We ran PBEsol on VPtNi in Pmmm and found that its length of lattice vector a is 2.656 Å, its lattice parameter b is 3.591 Å, its cell parameter along the c axis is 7.969 Å, its crystal density is 13.31 g/cm^3, its mean distance to the closest neighbouring atom is 2.539 Å and its shortest interatomic distance is 2.436 Å.

We ran PBEsol on indium-site titanium in alpha-CuInSe2 (10% Ti-doped) and found that its length of lattice vector a is 5.739 Å, its cell parameter along the c axis is 11.60 Å, its ⟨dNN⟩ (dopant site, 4-fold coordination) is 2.459 Å and its lattice volume change on a per-atom basis is -0.802 %.

Experiment gives In2O3 (R-3c) a = 5.483, c = 14.493 Å (powder XRD) and a density of 7.31 g/cm³ (corundum type, calculated from cell). We ran PBE on corundum-type In2O3 in R-3c and found that its length of lattice vector a is 5.575 Å, its cell parameter along the c axis is 14.76 Å, its crystal density is 6.963 g/cm^3, its mean distance to the closest neighbouring atom is 2.156 Å and its shortest interatomic distance is 2.156 Å.

We ran PBE on H substituting for O (site 1 of 4) in HfZrNb2O8 in P-4m2 (6.25% H) and found that its length of lattice vector a is 3.586 Å, its cell parameter along the c axis is 10.18 Å, its ⟨dNN⟩ (dopant site, 2-fold coordination) is 2.051 Å and its lattice volume change on a per-atom basis is -1.341 %.